Computed values

crystal & symmetry & case & method & remark & mean atomic volume [Å³/atom] & measured \\
\hline
CdHg2Se3 & C2 & - & PET-OMAD-S+D3(BJ) (machine-learned potential) & - & 23.6 & - \\
CaH2 & Fm-3m & - & PET-OMat-S+D3(BJ) (machine-learned potential) & - & 12.8 & CaH2 (Pnma): volume = 12.23 Å³/atom (293 K, diffraction) \\
PtPdSn8 & C222 & uniaxial [100] strain of +2% & GGA-PBE & - & 25.0 & - \\
ScInAl2N4 & P3m1 & -1.5% biaxial strain in the (11-20) plane & PET-MAD-S 1.6 (machine-learned potential) & - & 12.4 & - \\
KLaSn2O6 & P4/mmm & +1% biaxial strain in the (001) plane & MACE-MPA-0 (machine-learned potential) & - & 14.0 & - \\
TaW & Cmmm & -1.5% uniaxial strain along [100] & PET-OMAD-S (machine-learned potential) & - & 16.5 & - \\
ordered CdS0.5Se0.5 & P-4m2 & uniaxial [100] strain of +2% & PBEsol+D3 & - & 26.2 & - \\
MgMnO2 & C2/m & - & GGA-PBEsol & - & 10.0 & - \\
MgCd3Zn3Se7 & R3m & +1.5% equibiaxial strain in (0001) & PET-OMat-S (machine-learned potential) & - & 27.3 & - \\
La2V2O9 & C2/m & - & GGA-PBE & - & 13.6 & - \\
YPbPS & P4/mmm & +2.4% biaxial strain in the (001) plane & r2SCAN meta-GGA & - & 25.6 & - \\
rock-salt CdTe & Fm-3m & - & CHGNet 0.3.0 (machine-learned potential) & - & 28.9 & CdTe (F-43m): volume = 34.01 Å³/atom (diffraction) \\
MgNiFe4O8 & R3m & -0.8% equibiaxial strain in (0001) & r2SCAN meta-GGA & not the ground state & 10.6 & - \\
InBN2 & P3m1 & - & GGA-PBE & - & 10.7 & - \\
Pt3Cu & Pmmm & at 10 GPa & PW91 & - & 14.2 & - \\
Pb2BiTaO6 & Amm2 & -0.5% biaxial strain in the (001) plane & MACE-MPA-0 (machine-learned potential) & - & 17.6 & - \\
HfNbGa4 & Pmmm & - & GGA-PBE & - & 17.4 & - \\
2H graphite (C) & - & -0.5% equibiaxial strain in (0001) & DFT-LDA & - & 8.5 & unstrained C (P63/mmc): volume = 8.82 Å³/atom (diffraction) \\
Sr2LaNbO6 & P4/mmm & - & GGA-PBEsol & - & 15.8 & - \\
TaWN2 & P-6 & - & GGA-PBEsol & - & 11.0 & - \\
TaMoCuAl5 & P4/mmm & -2% equibiaxial strain in (001) & SevenNet-0 (machine-learned potential) & - & 14.9 & - \\
Ba2ZrGeO6 & Amm2 & - & r2SCAN+rVV10 & - & 13.7 & - \\
SrPbHf2O6 & I-42m & - & DFT-LDA & - & 13.3 & - \\
PbSi3C & C2/m & at 2 GPa & DFT-LDA & - & 16.9 & - \\